First-principles data

Q: What does LDA give for an atomically thin sheet of Sn₄Se₃S₅ (remark: doubtful)?
A: The ionisation energy is 6.36 eV.

Q: What does PBEsol+D3(BJ) give for an atomically thin sheet of In₂SeS (space group Cm) (1 monolayer) (remark: doubtful)?
A: The ionisation energy is 6.09 eV.

Q: What does HSE06@PBE give for an atomically thin sheet of orthorhombic germanium monosulfide (space group Pnma) (5-layer-thick film)?
A: The ionisation energy is 5.37 eV.
In the lab, GeS (orthorhombic (GeS-type, Pnma)) shows an ionisation energy of 5.7 eV (photoemission).

Q: What does HSE06@PBE give for an atomically thin sheet of Sn₃SSe₅ (remark: doubtful)?
A: The ionisation energy is 6.36 eV.

Task: estimate the r²SCAN+rVV10 result for tetragonal strontium nickel tungstate (100) (slab thickness = 11.2 Å) (remark: not the ground state).
Answer: ionisation energy 5.25 eV

Q: What does LDA give for an atomically thin sheet of 2H-tin disulfide (1 monolayer)?
A: The ionisation energy is 6.92 eV.
Measurements on SnS2 (P-3m1) find an ionisation energy of 6.44 eV (single crystal, 300 K, slight surface contamination, possible band bending, XPS).

Task: estimate the HSE06@PBE result for an atomically thin sheet of Ga₄TeSeS₂ (remark: doubtful).
Answer: ionisation energy 6.01 eV

Task: estimate the GGA-PBE result for the (11-20) surface of GaBSb2 (space group R3m) (8.0 Å film).
Answer: ionisation energy 4.58 eV

Task: estimate the PBE0@PBE result for an atomically thin sheet of Sb₄Se₅S.
Answer: ionisation energy 6.02 eV

Task: estimate the HSE06@PBE result for an atomically thin sheet of BiSbS₂I₂ (space group Pmc2₁) (1 monolayer).
Answer: ionisation energy 6.68 eV

Task: estimate the GGA-PBEsol result for an atomically thin sheet of zirconium disulfide (at an in-plane biaxial strain of -0.75%).
Answer: ionisation energy 6.32 eV

Task: estimate the GGA-PBE result for the (001) surface of rock-salt PbSe (space group Fm-3m) (12.4 Å film).
Answer: ionisation energy 4.53 eV